PET-OMat-S+D3(BJ) (machine-learned potential) predicts that Al4SiC4 (space group P63mc) (+2% uniaxial strain along [1-100]) (remark: without LO-TO splitting) has a highest zone-center phonon frequency of 879 cm⁻¹. PET-MAD-S 1.6 (machine-learned potential) predicts that orthorhombic Ca2GeSi (space group Amm2, orthorhombic) has a formation energy of -0.68 eV per atom. rev-vdW-DF2 predicts that tetragonal Al6IrPt4Rh (space group I4/mmm, tetragonal) has a volume of 14.4 Å³ per atom. PBEsol predicts that Al2AgCu5 (space group P4/mmm) has a volume of 12.7 Å³ per atom. r2SCAN+D3(BJ)-ATM predicts that monoclinic Al4N3Sb (space group P21, monoclinic) has a formation energy of -0.92 eV per atom. r2SCAN+SOC predicts that RbMoF6 (space group R-3) has a net magnetic moment of 0.12 μB per atom. rVV10 gives monoclinic S3Se3SnW2 (space group Cm, monoclinic) (-0.8% biaxial strain in the (001) plane) (remark: without LO-TO splitting) a highest zone-center phonon frequency of 352 cm⁻¹. r2SCAN predicts that cubic AlW3 (space group Pm-3n, cubic) has a density of states within about 0.2 eV of the Fermi level of 0.390 states/eV per atom, a shear modulus (Hill average) of 154.5 GPa, a Young's modulus (Hill average) of 389.1 GPa, an elastic constant C11 of 547.4 GPa, an elastic constant C12 of 130.5 GPa and an elastic constant C44 of 126.2 GPa. AM05 predicts that hexagonal BrCdHO (space group P63mc, hexagonal) (+1.5% biaxial strain in the (0001) plane) has a mean electronic relative permittivity of 4.207, a long-wavelength refractive index (mean over directions) of 2.051 and a birefringence (extraordinary less ordinary index) of -0.094. PBEsol predicts that trigonal GaO6Sc3 (space group P-3m1, trigonal) has a volume of 11.8 Å³ per atom. Experimentally, unstrained NbSe2 (P63/mmc) has a band gap of 0 eV (a metal, no gap). LDA predicts that 1T-NbSe2 (+1.5% uniaxial strain along [1-100]) has a computed band gap of 0.00 eV. mBEEF gives tetragonal Mg3Te5Zn2 (space group I-4m2, tetragonal) (+0.75% uniaxial strain along [001]) a uniaxial stress, positive in tension of 0.430 GPa. PBEsol gives rhombohedral AlIn3Mg2Se8 (space group R-3m, rhombohedral) a bulk modulus of 59 GPa. CHGNet 0.3.0 (machine-learned potential) predicts that Rb2I2BrCl (space group Cm) (+2.25% shear strain between [001] and [010]) (remark: doubtful: it relaxed to a cell whose proportions differ from the given one's by over 8%) has an energy relative to the unstrained cell of 0.561 meV/atom and a shear stress of 0.185 GPa. HSE06 gives monoclinic Cu4KNb2S8Tl (space group Pm, monoclinic) a computed band gap of 2.48 eV. PBEsol predicts that Cs2GeF2Cl4 (space group I4/mmm) has a formation energy of -1.92 eV per atom.